Simulation summary

## Cs₂S₃ in Cmc2₁
DFT-PBEsol results
E_form: -0.9 eV/atom

## AlCHf₃ in Cmcm
PET-MAD-S 1.6 (machine-learned potential) results
E_form: -0.7 eV/atom

## Hf3CoRu2B3 in Amm2
DFT (r2SCAN) results
remark: doubtful: it includes the strain energy of another functional's geometry
E_form: -0.8 eV/atom

## MnPSe₃ in C2/m, free-standing 2D crystal, layer count 1
DFT (LDA) results
remark: doubtful: it includes the strain energy of another functional's geometry
E_form: -0.2 eV/atom

## Cu₃Pt in P2/m
DFT (r2SCAN) results
remark: doubtful: it includes the strain energy of another functional's geometry
E_form: -0.1 eV/atom
measured: Cu3Pt (Pm-3m): formation enthalpy = -0.112 eV per atom

## AuI₃Rb in C2/m
optB88-vdW results
E_form: -1.0 eV/atom

## Ag₃NaSSb₄Se₇ in R3m
DFT-PBEsol results
E_form: -0.3 eV/atom

## GeSSe in P2/m, free-standing 2D crystal, layer count 1
PBE+D3(BJ) results
E_form: -0.2 eV/atom

## Mg5Zn3S6SeTe in Cm
DFT-PBE results
remark: doubtful: it includes the strain energy of another functional's geometry
E_form: -1.1 eV/atom

## SnSiO4 in P321
SevenNet-l3i5 (machine-learned potential) results
E_form: -2.0 eV/atom

## MoO₆W in Pc
WC results
remark: doubtful: it includes the strain energy of another functional's geometry
E_form: -2.1 eV/atom

## wurtzite-derived β-CuGaO₂
BLYP results
remark: doubtful: it includes the strain energy of another functional's geometry
E_form: -1.2 eV/atom

## Ce₂I₂Te in R-3m
PBE+D3(BJ) results
E_form: -1.5 eV/atom

## HfNiPt₅Si₈V in Pm
DFT (r2SCAN) results
E_form: -0.5 eV/atom

## Cd₄Hg₃Te₈Zn in C2
DFT-PBEsol results
E_form: -0.3 eV/atom

## HfO₈Sn₃ in Pmmm
DFT-PBEsol results
E_form: -2.2 eV/atom

## KO₆Sn₂Ti in Amm2
DFT (r2SCAN) results
remark: doubtful: it includes the strain energy of another functional's geometry
E_form: -2.0 eV/atom

## InGaAsSb in R3m
DFT-PBE results
E_form: -0.1 eV/atom

## HfN₂Zr in C2/m
DFT (r2SCAN) results
E_form: -1.9 eV/atom

## AlSSeTl in R3m
DFT-PBE results
remark: doubtful: it includes the strain energy of another functional's geometry
E_form: -0.7 eV/atom

## W2MoReS8, sheet
DFT (r2SCAN) results
remark: doubtful: it includes the strain energy of another functional's geometry
E_form: -0.8 eV/atom

## Rh2CoNiTiAl3 in Amm2
DFT (LDA) results
remark: doubtful: it includes the strain energy of another functional's geometry
E_form: -0.8 eV/atom

## C₂Hf₅N₃ in I4/mmm
DFT-PBE results
remark: doubtful: it includes the strain energy of another functional's geometry
E_form: -1.6 eV/atom

## GeSe₄Sn₂Te₂, free-standing 2D crystal
DFT-PBE results
E_form: -0.2 eV/atom

## MoSi₂Ti in P-6m2
DFT-PBEsol results
E_form: -0.4 eV/atom

## CdHgIP in Pmm2
PBE+D3(BJ) results
remark: doubtful: it includes the strain energy of another functional's geometry
E_form: -0.2 eV/atom

## TiSnSe4 in P2/m, sheet, 1 layer
DFT (LDA) results
E_form: -0.6 eV/atom

## Al₄OSSeTe, free-standing 2D crystal
DFT-PBEsol results
E_form: -0.9 eV/atom

## MnFeB2 in Pmn21
DFT-PBEsol results
E_form: -0.5 eV/atom

## Ge₂RbRu₂ in Fddd
MACE-MPA-0 (machine-learned potential) results
E_form: -0.1 eV/atom

## 3R-MoS₂ in R3m, free-standing 2D crystal, layer count 1
PET-OMAD-S+D3(BJ) (machine-learned potential) results
E_form: -0.9 eV/atom

## In3Al2As4Sb in Cm
DFT-PBEsol results
E_form: -0.2 eV/atom